Calculated properties

FeP2O7 (P21/c, No. 14); r2SCAN+U; orbital-resolved DOS at E_F for Fe 3d (eV⁻¹ per Fe atom) 0.061; orbital-resolved DOS at E_F for P 3p (eV⁻¹ per P atom) 0.005; orbital-resolved DOS at E_F for O 2p (eV⁻¹ per O atom) 0.42
AgCoPtO4 (Imma); r2SCAN+U shifted to the HSE06 gap; calculated absorption onset relative to the band gap 0.19 eV; direct absorption edge (α = 10 μm⁻¹) 2.79 eV; α_dir(589 nm) 0.00 per μm; theoretical maximum power conversion efficiency of a 0.5 μm thick solar cell from direct absorption 9.9 %
LaFeGe2 (P-1); DFT-r2SCAN; cell volume per atom 20.2 Å3/atom
intermetallic Y4Ir3Ag (P4/mmm, No. 123); DFT-r2SCAN; orbital-resolved DOS at E_F for Y 4d (eV⁻¹ per Y atom) 0.39; orbital-resolved DOS at E_F for Ir 5d (eV⁻¹ per Ir atom) 0.50; orbital-resolved DOS at E_F for Ag 4d (eV⁻¹ per Ag atom) 0.061
intermetallic BaGa2Sn3 (P6/mmm, No. 191); DFT-r2SCAN; average Bader charge of Ba 1.31 e; average Bader charge of Ga -0.21 e; average Bader charge of Sn -0.30 e
Rb3Ru2O6 (rubidium ruthenium oxide) (R3, No. 146), 99Ru nuclear gamma resonance (NGR) spectrum; DFT-r2SCAN; site-averaged isomer shift δ_IS (rel. to Ru metal) -0.11 mm/s
intermetallic Sr3Ag4Zn2 (C2/m, No. 12); DFT-r2SCAN; average Bader charge of Sr 1.38 e; average Bader charge of Ag -0.85 e; average Bader charge of Zn -0.37 e
HgPuI3 (P-1); r2SCAN+rVV10 shifted to the HSE06 gap; n(0) 2.11; optical permittivity ε_opt 4.44; index of refraction n for 589 nm light 1.94; long-wavelength birefringence 0.119; refractive-index anisotropy at 589 nm 0.375; direct absorption edge (α = 1 μm⁻¹) 1.68 eV
La2RhAu (R-3m); DFT-r2SCAN; C_abs/V of a small sphere in water (400–700 nm) 18 μm²/μm³; C_abs/V of a small sphere in water (700–1350 nm) 4.9 μm²/μm³
Zn2FeAl3O8 (zinc iron aluminum oxide) (R-3m, No. 166); r2SCAN+U; electron DOS effective mass 8.7 m₀; N_C (300 K) 6.4e+20 per cm³; separation between the lowest conduction band and the next one of the same spin 0.01 eV; effective mass of holes 6.9 m₀; m_h* (DOS) 14 m₀; valence-band effective DOS at room temperature 1.3e+21 per cm³
TlSnVI6 (thallium tin vanadium iodide) (P312, No. 149); r2SCAN+U+rVV10; m_e* in the ab plane 3.4 m₀; electron effective mass m_e* along the c direction 10 m₀
Ag3GeCl2F6 (C2/m); DFT-r2SCAN; orbital-resolved DOS at E_F for Ag 4d (eV⁻¹ per Ag atom) 0.63; orbital-resolved DOS at E_F for Ge 4s (eV⁻¹ per Ge atom) 0.001; orbital-resolved DOS at E_F for Ge 4p (eV⁻¹ per Ge atom) 0.004; orbital-resolved DOS at E_F for Cl 3p (eV⁻¹ per Cl atom) 0.62; orbital-resolved DOS at E_F for F 2p (eV⁻¹ per F atom) 0.049
intermetallic BaCu4Ga2 (I4/mcm, No. 140); DFT-r2SCAN; magnitude of e²qQ/h at the Cu site 13.0 MHz; highest-frequency Cu NQR line 6.57 MHz; EFG tensor eigenvalue V_zz for Ga -5.70 ×10²¹ V/m²; asymmetry parameter η of the Ga EFG tensor 0.40; magnitude of e²qQ/h at the Ga site 23.6 MHz; highest-frequency Ga NQR line 12.1 MHz
Y3CoAg (P-1); DFT-r2SCAN; rigidity modulus 16.1 GPa; Young's modulus 43.9 GPa; Poisson's ratio 0.37; density 5.79 g/cm^3; bulk modulus under hydrostatic loading 53.7 GPa; A_U 2.2
BaCuSe2O8 (P-1, No. 2); DFT-r2SCAN; E_above_hull 39 meV/atom; cohesive energy per atom 4.05 eV per atom; density 4.88 g/cm^3
B1 neptunium arsenide; DFT-r2SCAN; magnetic moment at the Np site 3.64 Bohr magnetons; magnetic moment at the As site -0.12 Bohr magnetons [expt.: ordered moment = 2.5 μB (for Np)]
BiSiSe3 (R-3, No. 148); GW (G0W0@r2SCAN); calculated energy gap 1.60 eV
Y2MnPd3Si4 (yttrium manganese palladium silicide) (P-4m2, No. 115); DFT-r2SCAN; shortest Si–Si distance 2.34 Å; first-neighbor distance r(Pd–Si) 2.44 Å; first-neighbor distance r(Mn–Si) 2.49 Å; first-neighbor distance r(Y–Si) 3.10 Å
Zr8C3N3S2 (P-3m1); DFT-r2SCAN; imaginary dielectric function ε_2 (interband only) at 0.5 eV 66; imaginary dielectric function ε_2 (interband only) at 0.75 eV 42; imaginary dielectric function ε_2 (interband only) at 1 eV 43; imaginary dielectric function ε_2 (interband only) at 1.25 eV 37; imaginary dielectric function ε_2 (interband only) at 1.5 eV 27; imaginary dielectric function ε_2 (interband only) at 2 eV 16
NaAmTiO4 (P21/m); DFT-HSE06; calculated energy gap 1.82 eV
K2NpPuSe4 (potassium neptunium plutonium selenide) (P2/m, No. 10); r2SCAN+rVV10; electron DOS effective mass 7.4 m₀; N_C (300 K) 5e+20 per cm³; separation between the lowest conduction band and the next one of the same spin 0.09 eV; opposite-spin CB edge relative to the overall CB minimum 1.02 eV; effective mass of holes 0.90 m₀; m_h* (DOS) 1.2 m₀
C14H10Br2HgN4S2 (C2/c, No. 15); r2SCAN+rVV10; conduction-band effective mass 11.00 m₀
CrVO4-type VPO4 (Cmcm); r2SCAN+U; V 3d electron count per atom (filled states) 3.1; normalized first moment of the occupied V 3d projected density of states about the VBM -2.24 eV; P 3p electron count per atom (filled states) 1.0; normalized first moment of the occupied P 3p projected density of states about the VBM -6.71 eV; O 2p electron count per atom (filled states) 5.0; normalized first moment of the occupied O 2p projected density of states about the VBM -4.45 eV
Tl3Mn2PdCl9 (thallium manganese palladium chloride) (P-3m1, No. 164); r2SCAN+U+rVV10; m_e* in the ab plane 0.54 m₀
intermetallic Hf2Pt (Fd-3m, No. 227); DFT-r2SCAN; first-neighbor distance r(Hf–Pt) 2.71 Å
Mg3Fe2O5 (magnesium iron oxide) (P-1, No. 2); r2SCAN+U; m_e* at 14° from [01−1] 0.38 m₀; m_e* at 28° from [1−1−1] 0.40 m₀; m_e* at 13° from [110] 0.44 m₀
RbPdH2 (rubidium palladium hydride) (Cmcm, No. 63); DFT-r2SCAN; L* 52; color coordinate a* 1; b* coordinate in CIELAB colour space 5; C*_ab 5
Ti5Si2Bi (I4/mcm, No. 140); DFT-r2SCAN; orbital-resolved DOS at E_F for Ti 3d (eV⁻¹ per Ti atom) 1.20; orbital-resolved DOS at E_F for Si 3p (eV⁻¹ per Si atom) 0.079; orbital-resolved DOS at E_F for Bi 6s (eV⁻¹ per Bi atom) 0.009; orbital-resolved DOS at E_F for Bi 6p (eV⁻¹ per Bi atom) 0.052
intermetallic ScRhZnGa (F-43m, No. 216); DFT-r2SCAN; average Bader charge of Sc 1.49 e; average Bader charge of Rh -1.15 e; average Bader charge of Zn -0.09 e; average Bader charge of Ga -0.25 e
YMgCuP2 (yttrium magnesium copper phosphide) (P3m1, No. 156); DFT-HSE06; calculated energy gap 0.76 eV
ScCuGeTe3 (Cmcm, No. 63); r2SCAN+rVV10; average Bader charge of Cu 0.08 e; average Bader charge of Sc 1.65 e; average Bader charge of Ge 0.45 e; average Bader charge of Te -0.73 e
La4Ni2N (lanthanum nickel nitride) (C2/m, No. 12); DFT-r2SCAN; reflectivity for light of wavelength 450 nm 46 %; reflectivity for light of wavelength 550 nm 50 %; reflectivity for light of wavelength 633 nm 51 %; reflectivity for light of wavelength 650 nm 51 %